{"formula": "Hf3NbO8", "sg": "Amm2", "xc": "SevenNet-l3i5 (machine-learned potential)", "ΔEf [eV atom⁻¹]": -3.17}
{"formula": "Ta2NbPN2", "sg": "Pm", "xc": "DFT-PBEsol", "ΔEf [eV atom⁻¹]": -0.98}
{"formula": "IrAg", "sg": "P-6m2", "xc": "RPBE", "ΔEf [eV atom⁻¹]": 0.41}
{"formula": "WNbS3Se", "sg": "P3m1", "xc": "DFT-PBE", "remark": "doubtful: it includes the strain energy of another functional's geometry", "ΔEf [eV atom⁻¹]": -0.85}
{"formula": "Ta2Mo2S5Se3", "sg": "Pm", "xc": "DFT (LDA)", "remark": "doubtful: it includes the strain energy of another functional's geometry", "ΔEf [eV atom⁻¹]": -1.10}
{"formula": "Ni2Al2Si", "sg": "P63/mmc", "xc": "DFT-PBE", "ΔEf [eV atom⁻¹]": -0.34}
{"formula": "WGeSi", "sg": "Fdd2", "xc": "BLYP", "remark": "doubtful: it includes the strain energy of another functional's geometry", "ΔEf [eV atom⁻¹]": 0.40}
{"formula": "SmCo2Si", "sg": "Pnma", "xc": "DFT-PBE", "ΔEf [eV atom⁻¹]": -0.44}
{"formula": "HfCo2", "sg": "Fd-3m", "xc": "DFT-r2SCAN", "remark": "doubtful: it includes the strain energy of another functional's geometry", "ΔEf [eV atom⁻¹]": -0.28, "experiment": "formation enthalpy = -118.2 kJ/mol, or -0.4084 eV/atom (298 K, direct synthesis calorimetry)"}
{"formula": "In3Ga3N4As2", "sg": "P3m1", "xc": "DFT (LDA)", "ΔEf [eV atom⁻¹]": -0.11}
{"formula": "ScZnGaO4", "sg": "R3m", "xc": "DFT-PBE", "ΔEf [eV atom⁻¹]": -2.38}
{"formula": "LiBS2", "sg": "I-42d", "xc": "DFT-PBE", "ΔEf [eV atom⁻¹]": -0.81}
{"formula": "wurtzite CdS", "sg": "P63mc", "xc": "PBE+D3(BJ)", "ΔEf [eV atom⁻¹]": -0.68, "experiment": "formation enthalpy = -144.3 kJ/mol (wurtzite, 298 K)"}
{"formula": "TaW2MoC4", "sg": "Amm2", "xc": "DFT-r2SCAN", "ΔEf [eV atom⁻¹]": -0.23}
{"formula": "Ru2NiAl", "sg": "Fm-3m", "xc": "SevenNet-l3i5 (machine-learned potential)", "ΔEf [eV atom⁻¹]": -0.18}
{"formula": "W3MoGeSi7", "sg": "Amm2", "xc": "DFT-r2SCAN", "ΔEf [eV atom⁻¹]": -0.28}